Simulation summary

We ran optB86b-vdW on alpha-K2Hg3Sn2S8 and found that its lattice parameter a is 19.645 Å, its b-axis length is 9.982 Å and its lattice parameter c is 8.362 Å. Experimentally, it has a = 19.563, b = 9.853, c = 8.467 Å (single crystal, single-crystal X-ray diffraction, on the paper's own axes).
We ran SCAN on TlAgTe2 (I-4m2) and found that its lattice parameter a is 3.505 Å and its lattice parameter c is 18.820 Å. Experimentally, TlAgTe2 (I-4m2) has a = 3.92, c = 15.22 Å (298 K).
We ran DFT (PBE) on ZrCl4 (zirconium tetrachloride) (P2/c, #13) and found that its lattice parameter a is 7.011 Å, its b-axis length is 8.353 Å, its lattice parameter c is 6.349 Å and its unit cell parameter beta is 105.69 deg. As measured, it has a = 6.361, b = 7.407, c = 6.256 Å (X-ray diffraction, on the paper's own axes).
We ran BEEF-vdW on alpha-AgGaO2 (R-3m) and found that its lattice parameter a is 3.055 Å and its lattice parameter c is 18.940 Å. Experiment gives AgGaO2 (R-3m) a = 2.989, c = 18.534 Å (3-layer polytype, powder).
We ran r2SCAN+D4 on xenotime yttrium phosphate (I4_1/amd, #141) and found that its lattice parameter a is 6.882 Å and its lattice parameter c is 6.017 Å. Experiment gives it a = 6.882, c = 6.018 Å (zircon).
We ran PBE+D3 on hexagonal chromium monohydride and found that its lattice parameter a is 2.645 Å and its lattice parameter c is 4.301 Å. When it is measured, a = 2.719, c = 4.433 Å (powder, 8 K, neutron diffraction).
When EuCd2P2 (P-3m1, #164) is calculated with vdW-DF2, the lattice parameter a is 4.495 Å and the lattice parameter c is 7.349 Å. When EuCd2P2 (P-3m1) is measured, a = 4.325, c = 7.177 Å (trigonal CaAl2Si2-type, 298 K, XRD).
When NaVSi2O6 pyroxene is calculated with BEEF-vdW, the lattice parameter a is 9.796 Å, the b-axis length is 8.797 Å, the lattice parameter c is 5.355 Å and the unit cell parameter beta is 106.51 deg. Experimentally, it has a = 9.634, b = 8.741, c = 5.296 Å (on the paper's own axes).